DFT results

[PBEsol] Au2In in #139 (remark: doubtful): density = 15.05 g/cm³
[HSE06] Na2YAgIBr5 in #1: electron effective mass = 0.42 electron masses
[MACE-MPA-0 (machine-learned potential)] Sc6Bi2SbS3 in #12, -0.8% [010] uniaxial strain: energy relative to the unstrained cell = 0.322 meV/atom, uniaxial stress, positive in tension = -0.590 GPa
[LDA] Bi2OS2 in #12 (remark: doubtful: it includes the strain energy of another functional's geometry): formation energy = -0.77 eV per atom
[MACE-MPA-0+D3(BJ) (machine-learned potential)] Ba2AlBiO6 in #225: volume = 13.8 Å³ per atom
[r²SCAN] RuIn3 in P42/mnm, +2.4% biaxial strain in the (110) plane: lattice constant a = 7.054 Å, lattice constant c = 7.473 Å, density = 7.963 g/cm³, mean distance to the nearest neighbour = 2.693 Å, shortest distance from In to its first shell of neighbours = 2.624 Å, longest distance from In to its first shell of neighbours = 2.821 Å; vs measured: unstrained RuIn3 (P42/mnm): a = 6.995, c = 7.236 Å (powder X-ray diffraction)
[HSE06+D3(BJ)] ZrSnS4 in #164, 1:1 superlattice: calculated band gap = 1.76 eV
[r2SCAN+D3(BJ)] BaSr2Lu4O9 in #146: electron effective mass = 0.43 electron masses